Calculated properties

We ran optB88-vdW on PdS2 (palladium disulfide) in Pbca, No. 61 (-0.8% equibiaxial strain in (010)) and found that its calculated band gap is 0.00 eV. Measurements on unstrained PdS2 (Pbca) find a band gap of 0.7 eV.
When SnSrTi2O6 in P4/mmm, No. 123 is calculated with GGA-PBE, the volume is 12.3 Å³/atom.
When MgTa2O6 in P42/mnm (+1.2% uniaxial strain along [001]) is calculated with HSE06@PBE, the calculated band gap is 4.80 eV. Experimentally, unstrained MgTa2O6 (P42/mnm) has a band gap of 4.28 eV (absorption edge in optical transmission).
We ran GGA-PBE on Co3TlN in Pm-3m, No. 221 and found that its magnetic moment is 0.59 μB/atom.
When HfGeO4 (hafnium germanate) in Cmmm, No. 65 is calculated with DFT-LDA, the volume is 10.7 Å³/atom. In experiments on HfGeO4 (I41/a), the volume is 10.34 Å³/atom (diffraction).
We ran HSE06@PBE on KGaSe2 in I-42d, No. 122 (+2.4% equibiaxial strain in (001), other strain components zero) and found that its calculated band gap is 2.40 eV.
When HfTi3O8 in Imm2, No. 44 is calculated with GGA-PBEsol (remark: doubtful: it includes the strain energy of another functional's geometry), the energy relative to the Cmmm order is -0.554 meV/atom.
When L10 iron palladium is calculated with GGA-PBEsol, the density of states within about 0.2 eV of the Fermi level is 0.696 states/eV per atom, the mean Fermi velocity is 4.669 10⁵ m/s, the spin polarisation near the Fermi level is -60.13 % and the largest spin moment on one atom is 3.035 μB. Experiment gives it an ordered moment of 3.01 μB (for Fe, extrapolated from room temperature to 0 K, by neutron diffraction).
When Al2Ga2P3As in Pm (-0.8% uniaxial strain along [100]) is calculated with DFT-LDA, the calculated band gap is 1.08 eV.
We ran GGA-PBEsol on InAl2As3 in P3m1, No. 156 (+2.4% [0001] uniaxial strain) and found that its energy relative to the unstrained cell is 4.866 meV/atom and its uniaxial stress, positive in tension is 2.661 GPa.
We ran r2SCAN+D3(BJ) on MgZnNBr in R3m (at 0.5 GPa) and found that its change in volume is -0.632 %.
We ran GW (G0W0@PBE) on rock-salt magnesium selenide and found that its calculated band gap is 2.92 eV. As measured, MgSe (zinc blende, F-43m) has a band gap of 4.05 eV (300 K).
When LiMgCrF6 in P321, No. 150 is calculated with r²SCAN, the magnetic moment is 0.33 μB/atom.
We ran GGA-PBEsol on Fe3Sn in Fm-3m, No. 225 and found that its density is 9.122 g/cm³, its mean distance to the nearest neighbour is 2.567 Å, its lattice constant a is 5.929 Å and its mean distance from the Fe site to its 8 nearest neighbours is 2.567 Å.
When PtAgCu2 in P2, No. 3 is calculated with MACE-MPA-0 (machine-learned potential), the volume is 14.5 Å³/atom.
We ran GGA-PBE on Hf4TiCN4 in R3m, No. 160 (-1.5% equibiaxial strain in (0001)) and found that its density of states within about 0.2 eV of the Fermi level is 0.298 states/eV per atom.
We ran r²SCAN on K2PtBr4 (potassium bromoplatinite) in P4/mmm, No. 123 (+2.4% equibiaxial strain in (001)) (remark: doubtful) and found that its hole mass (harmonic mean over directions) is 3.913 m_e.
When Zr2MoN3 in P-3m1 (-2.4% uniaxial strain along [0001], other dimensions held) is calculated with GGA-PBEsol, the density of states within about 0.2 eV of the Fermi level is 0.502 states/eV per atom, the energy relative to the unstrained cell is 9.124 meV/atom and the uniaxial stress, positive in tension is -10.71 GPa.
When a sheet of ZrHf3S8 (on the lattice of ZrPb3S8) is calculated with GGA-PBE, the mean distance to the nearest neighbour is 2.590 Å, the height between the outermost atoms is 2.755 Å and the mean distance from the Hf site to its 6 nearest neighbours is 2.592 Å.
We ran PET-OMat-S (machine-learned potential) on Sn2CdSeTe2 in P3m1 and found that its elastic constant C11 is 48.60 GPa, its elastic constant C12 is 29.36 GPa, its elastic constant C13 is 15.44 GPa, its elastic constant C33 is 28.58 GPa and its elastic constant C44 is 1.07 GPa.
When MoSi2 (moly disilicide) in Fm-3m, No. 225 is calculated with GGA-PBEsol, the density is 5.174 g/cm³, the mean distance to the nearest neighbour is 2.512 Å, the lattice constant a is 5.802 Å and the shortest distance from Mo to another atom is 2.512 Å. Measurements on MoSi2 (tetragonal, I4/mmm) find a density of 6.24 g/cm³ (theoretical density).
We ran optB86b-vdW on a two-dimensional crystal of CrOBr (chromium oxide bromide) and found that its electron affinity is 4.75 eV.
We ran MACE-MPA-0 (machine-learned potential) on Zr2SiN4 in Imma, No. 74 and found that its volume is 12.0 Å³/atom.
We ran GGA-PBEsol on Sc2InGaO6 in R3, No. 146 (-1.5% [1-100] uniaxial strain) (remark: without LO-TO splitting) and found that its highest zone-center phonon is 640 cm-1.
When B2 LaHg is calculated with PBE+rVV10L, the density of states within about 0.2 eV of the Fermi level is 1.416 states/eV per atom and the mean Fermi velocity is 3.299 10⁵ m/s.
When Ga4B3P7 in Cm, No. 8 (+3% [001] uniaxial strain) is calculated with GGA-PBE, the longest distance from Ga to its first shell of neighbours is 2.462 Å and the mean transverse strain is -0.427 %.
When rock-salt titanium(IV) carbide is calculated with DFT-LDA, the bulk modulus is 280 GPa. In the lab, it shows a bulk modulus of 240.1 GPa.
We ran GGA-PBE on Na5NiSO2 in P4/mmm, No. 123 and found that its calculated band gap is 0.00 eV.
We ran revPBE on MnNiF4 in Cmmm, No. 65 and found that its largest spin moment on one atom is 4.103 μB.
We ran LAK on Ge2STe in P4/mmm, No. 123 (remark: doubtful: it includes the strain energy of another functional's geometry) and found that its formation energy is 0.16 eV/atom.
When HfTaMoC3 in P-3m1, No. 164 is calculated with r²SCAN, the volume is 11.3 Å³/atom.
We ran r2SCAN+rVV10 on CdSnO2 in P4mm, No. 99 and found that its calculated smallest direct gap is 1.185 eV.